First-principles data

Crystal; Space group; System; lab value; Functional; Remark; Result
rock-salt AgCl; Fm-3m; -1.5% biaxial strain in the (110) plane; unstrained AgCl (Fm-3m): volume = 21.33 Å³/atom (diffraction); GFN1-xTB (tight binding); -; cell volume per atom 22 Å3/atom
Ta2V2GeSi7; Imm2, No. 44; -; -; PET-OMat-S (machine-learned potential); -; cell volume per atom 14 Å3/atom
Cd3Zn3SeTe5; Cm, No. 8; -; -; PET-OMat-S (machine-learned potential); -; wavenumber of the lowest-lying optical phonon at the Brillouin zone centre (negative if imaginary) 27.34 1/cm
NbW3; P2/m, No. 10; -; -; PET-OMAD-S (machine-learned potential); -; "Hill shear modulus 97.63 GPa; aggregate Young's modulus Y (VRH) 260.1 GPa; Poisson's ratio ν_H in the Hill approximation 0.332; polycrystalline longitudinal sound velocity 4.833 km s⁻¹; transverse acoustic velocity v_T in polycrystalline form 2.424 km s⁻¹; θ_D^el 320.5 K"
beta-CuAlO2; -; (010) biaxial strain, ε = +3%; unstrained CuAlO2 (delafossite 3R, R-3m): hole mass = 0.6 m_e (single crystal, in the basal plane, 300 K, ARPES); WC; doubtful; hole conductivity effective mass (directional harmonic mean) 8.751 m_0
YSc7N8; Cmmm; -; -; PBE; -; DOS within ~0.4 eV of E_F 0.037 states/eV per atom
WTaS4; P-6m2; -; -; PBEsol; -; DOS within ~0.2 eV of E_F 0.388 states/eV per atom
KAgTe; P4/nmm, No. 129; +1.5% strain along [100], no Poisson relaxation; -; HSE03; -; theoretical energy band gap 1.4 eV
Co2PtCu4; R3m; -2.4% biaxial strain in the (0001) plane; -; PBEsol; -; out-of-plane strain ε_⊥ for the (0001) orientation 1.829 %
ordered InSe0.25S0.75; P-3m1, No. 164; P-3m1 atomic arrangement with 17% mixed pairs; -; PBE+D3(BJ); -; theoretical energy band gap 0.7 eV
HfZrNb2S8; C2/m, No. 12; -; -; PET-OMAD-S (machine-learned potential); -; B_0 48 GPa
PbSnTi2O6; P4/mmm, No. 123; -; -; HSE06; -; theoretical minimum direct band gap 2.265 eV
half-Heusler MnNiSb; F-43m, No. 216; -; saturation moment per atom = 1.317 μB (half-Heusler, MgAgAs-type C1b, single crystal, 2 K, SQUID-VSM magnetometry); revPBE; -; magnetization M 1.3 μ_B/atom
tetragonal rutile SnO2; -; under 4.5 GPa pressure; -; PBE; doubtful; wavenumber of the lowest-lying optical phonon at the Brillouin zone centre (negative if imaginary) 93.92 1/cm
Ca2CrO4; I4/mmm, No. 139; (001) biaxial strain, ε = +1.5%; -; PBE; -; "DOS within ~0.2 eV of E_F 0.411 states/eV per atom; spin polarization near E_F 97.16 %; largest single-site spin moment (m_max) 1.820 μ_B; strain-induced change in total energy 4.440 meV/atom; avg. in-plane stress (+ = tension) 3.874 GPa"
ZrS2; P-3m1, No. 164; constrained to the TiS2 lattice; -; PBE+D3(BJ); -; DOS within ~0.2 eV of E_F 0.118 states/eV per atom
B2 MgAg; -; -; volume = 16.85 Å³/atom (diffraction); revPBE; -; cell volume per atom 19 Å3/atom
SnGeSi2O8; Pmmm, No. 47; strained +1.5% in shear between [100] and [001]; -; PBE; -; theoretical energy band gap 1.8 eV
Mn2PtPd2Ni3; Pmm2, No. 25; -; -; PBEsol; -; "DOS within ~0.2 eV of E_F 0.973 states/eV per atom; spin polarization near E_F 5.62 %; largest single-site spin moment (m_max) 3.546 μ_B"
Pd5CaSe; P4/mmm; -; -; r²SCAN+rVV10; without LO-TO splitting; top zone-centre optical mode 236 1/cm
wurtzite AlAs; -; -; AlAs (F-43m): volume = 22.67 Å³/atom (diffraction); GFN1-xTB (tight binding); -; cell volume per atom 22 Å3/atom
Ni; -; -2.25% axial strain in the [110] direction; unstrained Ni (fcc, Fm-3m): saturation moment per atom = 0.61 μB; r2SCAN; -; magnetization M 0.7 μ_B/atom
NaCuO; P4/mmm; -; -; PBEsol; -; "crystal density 4.051 g cm⁻³; mean NN distance 2.003 Å; lattice parameter along the a axis 3.422 Å; lattice parameter c 3.589 Å; mean distance d_avg of the 2 nearest atoms from the Na site 2.420 Å"
InGaAlAs3; P3m1, No. 156; constrained to the InGaAlP3 lattice; -; r2SCAN; -; theoretical energy band gap 1.1 eV
MoSe2; -; sheet; -; PBE0@PBE; -; theoretical energy band gap 2.8 eV
InAlO3; R3m, No. 160; -; -; AM05; -; wavenumber of the lowest-lying optical phonon at the Brillouin zone centre (negative if imaginary) 177.9 1/cm
MgSnS3; P1, No. 1; -; -; MACE-MPA-0 (machine-learned potential); -; wavenumber of the lowest-lying optical phonon at the Brillouin zone centre (negative if imaginary) 53.12 1/cm
cubic perovskite BaTiO3; -; -; BaTiO3 (tetragonal perovskite, P4mm): highest zone-centre phonon = 520 cm⁻¹ (powder, 300 K, Raman spectroscopy); PBEsol; without LO-TO splitting; top zone-centre optical mode 467 1/cm
CaCr2Ga2O7; C2/c, No. 15; -; -; PBE+U; -; cell volume per atom 14 Å3/atom
Hf3SnSe4Te4; -; sheet; -; rSCAN; doubtful; work function φ 5.4 eV
Ta3NbO8; P2/m; -; -; PBE; -; "lattice parameter along the a axis 4.980 Å; lattice parameter b 2.904 Å; lattice parameter c 9.972 Å; crystal density 8.795 g cm⁻³; mean NN distance 2.024 Å; angle β between the conventional lattice vectors a and c 90.02 deg"
Cd3ZnSe4; Cm; +2% biaxial strain in the (010) plane; -; PBE; -; theoretical energy band gap 0.5 eV